Q: What does MACE-MPA-0 (machine-learned potential) give for HfMo₃N₄ (P4/mmm)?
A: The average volume per atom is 11.0 Å^3/atom.

Q: What does LDA give for LaBiSc₂O₆ (P3̄m1)?
A: The average volume per atom is 14.2 Å^3/atom.

Task: estimate the vdW-DF-cx result for w-BN.
Answer: average volume per atom 5.9 Å^3/atom
In the lab, BN (F-43m) shows a volume of 5.91 Å³/atom (diffraction).

Q: What does SevenNet-l3i5 (machine-learned potential) give for MgCdTi₂O₆ (R3) (uniaxial [11̄00] strain of +2.4%)?
A: The average volume per atom is 11.4 Å^3/atom.

Q: What does GGA-PBE give for MgHgSe₂ (P4̄m2)?
A: The average volume per atom is 29.3 Å^3/atom.

Task: estimate the MACE-MPA-0 (machine-learned potential) result for TaNbC₂ (R3̄m) (biaxially strained by +1.2% in the (0001) plane).
Answer: average volume per atom 11.5 Å^3/atom

Task: estimate the GGA-PBE result for Ni (Fm3̄m).
Answer: average volume per atom 10.9 Å^3/atom
Experiment gives it a volume of 10.94 Å³/atom (293 K, diffraction).

Task: estimate the Stillinger-Weber (force field) result for wurtzite ZnS (uniaxial [112̄0] strain of -3.6%).
Answer: average volume per atom 19.6 Å^3/atom
In the lab, unstrained ZnS (P63mc) shows a volume of 19.81 Å³/atom (diffraction).